{"formula": "SnGe3SeTe3", "sg": "Pm", "xc": "r2SCAN+rVV10", "remark": "without LO-TO splitting", "highest-frequency Γ mode without LO–TO splitting [1/cm]": 215}
{"formula": "CuMgTlS2", "sg": "P2/c", "case": "at 1.5 GPa", "xc": "HSE06", "remark": "without LO-TO splitting", "highest-frequency Γ mode without LO–TO splitting [1/cm]": 400}
{"formula": "Ag3Cu2", "sg": "C2/m", "xc": "MACE-MPA-0 (machine-learned potential)", "remark": "without LO-TO splitting", "highest-frequency Γ mode without LO–TO splitting [1/cm]": 164}
{"formula": "Cd3MgBa2Ge4", "sg": "C222", "case": "biaxially strained by -1% in the (001) plane", "xc": "PBEsol", "remark": "without LO-TO splitting", "highest-frequency Γ mode without LO–TO splitting [1/cm]": 244}
{"formula": "BiCa3BrCl2", "sg": "P4/mmm", "xc": "PBEsol", "remark": "without LO-TO splitting", "highest-frequency Γ mode without LO–TO splitting [1/cm]": 258}
{"formula": "RuRb2O2Cl4", "sg": "I4/mmm", "xc": "LDA", "remark": "without LO-TO splitting", "highest-frequency Γ mode without LO–TO splitting [1/cm]": 917}
{"formula": "Bi2AsS", "sg": "R-3m", "xc": "PBEsol", "remark": "without LO-TO splitting", "highest-frequency Γ mode without LO–TO splitting [1/cm]": 174}
{"formula": "Al2Ga3ScN6", "sg": "P-4m2", "xc": "PET-OMAD-S (machine-learned potential)", "remark": "without LO-TO splitting", "highest-frequency Γ mode without LO–TO splitting [1/cm]": 763}
{"formula": "NaYO2", "sg": "C2/m", "xc": "r2SCAN", "remark": "without LO-TO splitting", "highest-frequency Γ mode without LO–TO splitting [1/cm]": 486}
{"formula": "ZnS (zinc sulfide)", "sg": "P63mc", "case": "at 2.5 GPa", "experiment": "ZnS (F-43m) at ambient pressure: highest zone-centre phonon = 277.5 cm⁻¹ (16 K, Raman scattering)", "xc": "r2SCAN", "remark": "without LO-TO splitting", "highest-frequency Γ mode without LO–TO splitting [1/cm]": 354}
{"formula": "Ca3GeF2", "sg": "Cmcm", "case": "constrained to the Ca3SnF2 lattice", "xc": "PET-MAD-S 1.6 (machine-learned potential)", "remark": "without LO-TO splitting", "highest-frequency Γ mode without LO–TO splitting [1/cm]": 407}
{"formula": "CMo2", "sg": "P-3m1", "xc": "r2SCAN", "remark": "without LO-TO splitting", "highest-frequency Γ mode without LO–TO splitting [1/cm]": 599}
{"formula": "Al2CuNiCo", "sg": "P3m1", "case": "sheared by +4.5% between the [0001] and [1-100] axes", "xc": "EAM (force field)", "remark": "without LO-TO splitting", "highest-frequency Γ mode without LO–TO splitting [1/cm]": 334}
{"formula": "ZrSe3", "sg": "P21/m", "case": "+3% biaxial strain in the (001) plane, other dimensions held", "experiment": "unstrained ZrSe3 (monoclinic quasi-1D ZrSe3, P21/m): highest zone-centre phonon = 302 cm⁻¹ (300 K, Raman scattering)", "xc": "GFN1-xTB (tight binding)", "remark": "without LO-TO splitting", "highest-frequency Γ mode without LO–TO splitting [1/cm]": 259}
{"formula": "Al4InSbAs4", "sg": "R3m", "case": "biaxially strained by +0.5% in the (11-20) plane", "xc": "PBEsol", "remark": "without LO-TO splitting", "highest-frequency Γ mode without LO–TO splitting [1/cm]": 368}
{"formula": "B2 AlPd", "sg": "Pm-3m", "case": "+2.4% equibiaxial strain in (001), other strain components zero", "xc": "r2SCAN", "remark": "without LO-TO splitting", "highest-frequency Γ mode without LO–TO splitting [1/cm]": 209}